* antifluorite diberyllium boride (Fm-3m): r²SCAN mass density 2.01 g/cm3, signed distance to the hull of all other phases (positive above) 106 meV per atom, cohesive energy (E_coh) 4.54 eV atom⁻¹, total density of states (TDOS) at E_F 0.24 per eV per atom; vs expt.: density = 1.89 g/cm³ (theoretical density)
* Au2CdCs2P2 (C2/m): r²SCANh (remark: without LO-TO splitting) highest Γ-point phonon frequency 353 cm^-1
* 2H-BaNiO3 (P63/mmc), temperature: 600, bands: hse06, carriers: electrons, doping: 19: phonons at Γ and the response to a field (r²SCAN+U+rVV10) static relative permittivity supplied to AMSET 27.7, effective energy of the polar optical phonons 31 meV
* Au6SnGe3Si6P12 (R3m), (01-12) surface: r²SCAN (remark: may be polar) specific surface energy 0.89 J m⁻²
* Ti3O5 (trititanium pentaoxide) (Cmcm): r²SCAN net spin moment 0.25 Bohr magnetons per atom
* LiCu2Sb (I4/mmm): r²SCAN mass density 7.07 g/cm3, signed distance to the hull of all other phases (positive above) 125 meV per atom, cohesive energy (E_coh) 3.12 eV atom⁻¹, total density of states (TDOS) at E_F 0.11 per eV per atom
* Sr7LaPt2 (Cmmm): r²SCAN B_0 18 GPa
* AlBO3 (aluminium orthoborate) (C2/c): r²SCAN+U atomic volume 7.5 A^3/atom; vs expt.: AlBO3 (R-3c): volume = 7.91 Å³/atom (diffraction)
* CrB-type vanadium monoboride: r²SCAN mass density 5.72 g/cm3, signed distance to the hull of all other phases (positive above) -56 meV per atom, cohesive energy (E_coh) 6.35 eV atom⁻¹, total density of states (TDOS) at E_F 0.28 per eV per atom; vs expt.: density = 5.6 g/cm³ (orthorhombic, theoretical density)
* CsCuO (Pnma), temperature: 600, bands: hse06, carriers: holes, doping: 19: r²SCAN's bands fitted to HSE06's (with spin-orbit coupling) E_CBM − E_VBM of the bands used (HSE06+SOC) 2.31 eV
* O4RuTi (Cmmm): r²SCAN maximum local magnetic moment 1.05 μB, magnetization 0.00 T, abs((N_↑ − N_↓)/(N_↑ + N_↓)) at E_F 0.00 %, E(lowest non-FM order) − E(FM) -84 meV per magnetic atom
* Fe8Os8Al28Si3 (P2), temperature: 300: Boltzmann equation in PET-MAD, on a structure that the potential relaxed and DFT didn't ratio of coherences' conductivity κ_C to total lattice thermal conductivity at 300 K (Boltzmann equation, machine-learned force field) 13.00 %, 4-phonon scattering normalised by total scattering for heat-transporting modes at 300 K (phonon Boltzmann equation, MLFF) 6.0 %, phonon MFP at 50% of cumulative κ_L at 300 K from the Boltzmann transport equation with an MLIP 41.5 nm, a-axis lattice thermal conductivity at 300 K (BTE, machine-learned potential) 4.90 W/(m K), κ_lat along the b axis at 300 K from the phonon Boltzmann equation with a machine-learned potential 5.85 W/(m K), phonon thermal conductivity along the c axis at 300 K from the BTE with an ML potential 4.69 W/(m K)
* Ta16B15 (C2): r²SCAN mass density 14.14 g/cm3, signed distance to the hull of all other phases (positive above) 57 meV per atom, cohesive energy (E_coh) 7.91 eV atom⁻¹, total density of states (TDOS) at E_F 0.25 per eV per atom
* Ba2Hg (I4/mmm): PBEsol formation energy from the elements -0.41 eV atom⁻¹
* Mo5O8Sr (P21/c): r²SCAN formation energy from the elements -2.17 eV atom⁻¹
* NaGa4Al7O16 (P63/mmc): r²SCAN atomic volume 10.5 A^3/atom